First-principles data

* anti-CdCl2-type diyttrium carbide, (11-20) facet, 10.7 Å thin film: PBEsol workfunction 2.77 eV [expt.: Y2C (R-3m): work function = 2.9 eV (polycrystal, photoelectron spectroscopy)]
* Sr-Ir-In compound SrIrIn2, (001) thin film, ≈8 Å thick, In → Cd substitution at the outermost In sites: LDA workfunction 3.44 eV